First-principles data

Ta$_2$O$_5$ (Cmmm) (biaxially strained by +1% in the (100) plane) was studied in DFT-PBEsol, where its computed energy gap equals 2.09 eV. Experiment gives unstrained Ta2O5 (Amm2) a band gap of 4.0 eV (powder, diffuse reflectance).